Formula & Space group & Case & experimental value & Functional & Volume [Å³ per atom] \\
\hline
wurtzite CuH & - & - & volume = 8.36 Å³/atom (diffraction) & optB88-vdW & 8.3 \\
NaCl-type NpS & - & +0.8% (001) biaxial strain & - & r2SCAN & 22.4 \\
CuCoSnSe4 & Imma & - & - & r2SCAN & 20.9 \\
LiZrRhSn & F-43m & - & - & LDA & 16.0 \\
Ni₃O₄ & Cmmm, orthorhombic & - & - & PBEsol & 9.3 \\
La3Au3Bi2AsH3 & R3 & - & - & r2SCAN & 21.1 \\
Ni₂Ag₂In₅Bi & P3m1, trigonal & -3% (0001) biaxial strain & - & PBEsol & 20.3 \\
MgSc₂HfO₆ & R3, rhombohedral & - & - & MACE-MPA-0 (machine-learned potential) & 11.9 \\